First-principles data

Within SCAN+rVV10, tetragonal tungstic oxide (WO$_3$) (P-42$_1$m, No. 113) (-1.5% biaxial strain in the (001) plane) is found to have a volume of 14 Å3/atom. As measured, unstrained WO3 (P21/c) has a volume of 13.22 Å³/atom (diffraction).